Q: What does DFT-PBEsol give for AuNiO2 (P-4m2) (+1.2% uniaxial strain along [110])?
A: The calculated band gap is 0.00 eV.

Task: estimate the DFT-PBE result for stannic oxide (P6$_{2}$22).
Answer: calculated band gap 2.01 eV
Experiment gives SnO2 (P42/mnm) a band gap of 3.6 eV (n-type).

Q: What does DFT-PBEsol give for CaHBr (P4/nmm) (+1% biaxial strain in the (001) plane)?
A: The calculated band gap is 3.67 eV.

Q: What does HSE06@PBE give for potassium niobium oxide (Amm2) (-2% uniaxial strain along [100])?
A: The calculated band gap is 4.22 eV.

Task: estimate the HSEsol result for NaOH (R3m).
Answer: calculated band gap 5.17 eV

Task: estimate the PBE+D3(BJ) result for Na$_{2}$CaH$_{2}$Cl$_{2}$ (P4/mmm).
Answer: calculated band gap 2.62 eV

Task: estimate the LAK result for Ag$_{5}$CuBi$_{2}$ (Pm).
Answer: calculated band gap 0.00 eV

Task: estimate the LDA (VWN) result for ordered InAs$_{0.5}$Sb$_{0.5}$ (P3m1) (at 3 GPa).
Answer: calculated band gap 0.00 eV
Experimentally, InAs0.5Sb0.5 (alloy, zinc blende, F-43m) has a band gap of 0.11 eV (film, 5 K, magneto-infrared transmission).

Q: What does DFT-HSE06 give for In$_{3}$Ga$_{2}$AlN$_{6}$ (P3m1)?
A: The calculated band gap is 1.55 eV.

Q: What does DFT-PBE give for CoCuTe$_{4}$ (P2$_{1}$/c)?
A: The calculated band gap is 0.00 eV.

Task: estimate the HSE06@PBE result for ordered Ga$_{0.25}$In$_{0.25}$Al$_{0.5}$N (P4/mmm) (at 4 GPa).
Answer: calculated band gap 2.50 eV

Task: estimate the rSCAN result for RhCu$_{2}$Al$_{6}$ (C2/m) (at 15 GPa).
Answer: calculated band gap 0.00 eV

Task: estimate the DFT-PBEsol result for InGa2As2Bi (P3m1) (on the lattice of InGa2Sb2Bi).
Answer: calculated band gap 0.00 eV

Task: estimate the DFT-HSE06 result for neodymium oxychloride (Cmme).
Answer: calculated band gap 4.70 eV
Experimentally, NdOCl (P4/nmm) has a band gap of 4.57 eV (nanostructure).

Q: What does PBEsol+D3 give for HgLaTe2 (R-3m)?
A: The calculated band gap is 0.00 eV.

Task: estimate the B3LYP result for β-gallium(III) nitride.
Answer: calculated band gap 3.25 eV
Experiment gives it a band gap of 3.28 eV (zincblende).

Q: What does DFT-HSE06 give for Sr3HfSn2O9 (P4/mmm)?
A: The calculated band gap is 3.57 eV.

Task: estimate the HSE06@PBE result for Ba$_{2}$ZrPbO$_{6}$ (P4/mmm) (-1.2% biaxial strain in the (001) plane).
Answer: calculated band gap 1.64 eV

Task: estimate the DFT-PBEsol result for ordered Ga$_{0.75}$Al$_{0.25}$As (Cm) (-0.5% biaxial strain in the (001) plane).
Answer: calculated band gap 0.70 eV
Measurements on Ga0.75Al0.25As (alloy, F-43m) find a band gap of 1.81 eV (film, 300 K, direct, reflectivity).

Task: estimate the HSE06@PBE result for SnSi$_{2}$O$_{6}$ (C2) (+1% uniaxial strain along [001]).
Answer: calculated band gap 5.22 eV

Q: What does DFT-r2SCAN give for SbBiN$_{2}$O (Cc)?
A: The calculated band gap is 0.53 eV.

Q: What does DFT-PBEsol give for Pb$_{2}$ZrNbO$_{6}$ (P4/mmm) (+2% biaxial strain in the (001) plane)?
A: The calculated band gap is 0.00 eV.

Q: What does DFT-PBEsol give for Be$_{3}$CdO$_{4}$ (Pm)?
A: The calculated band gap is 1.71 eV.

Q: What does HSE06@PBE give for an ultrathin sheet of Hf$_{4}$P$_{2}$Se$_{3}$OCl$_{2}$?
A: The calculated band gap is 1.00 eV.

Q: What does DFT-PBE give for K$_{4}$NaAgCl$_{6}$ (Cmmm)?
A: The calculated band gap is 2.78 eV.

Task: estimate the DFT-PBEsol result for MnFeNi (I4mm) (+0.75% uniaxial strain along [001]) (remark: not the ground state).
Answer: calculated band gap 0.00 eV

Task: estimate the DFT-r2SCAN result for Ta2Mo2Ge3Si5 (Amm2).
Answer: calculated band gap 0.00 eV

Task: estimate the DFT-r2SCAN result for Ti$_{3}$MoSi$_{3}$Ge (Pm).
Answer: calculated band gap 0.00 eV

Q: What does LAK give for hexagonal diamond silicon?
A: The calculated band gap is 1.03 eV.
In the lab, it shows a band gap of 1.2 eV (4-layer polytype, optical transmission).

Q: What does SCAN give for ordered Cd$_{0.4}$Hg$_{0.4}$Zn$_{0.2}$Se (Imm2) (on the lattice of Cd2Hg2ZnS5)?
A: The calculated band gap is 0.48 eV.

Q: What does WC give for ordered Ge$_{0.5}$Si$_{0.5}$O$_{2}$ (P2$_{1}$) (+1% uniaxial strain along [100])?
A: The calculated band gap is 4.52 eV.

Task: estimate the DFT-PBE result for ordered HgS$_{0.25}$Se$_{0.5}$Te$_{0.25}$ (P3m1) (on the lattice of Cd4SSe2Te).
Answer: calculated band gap 0.00 eV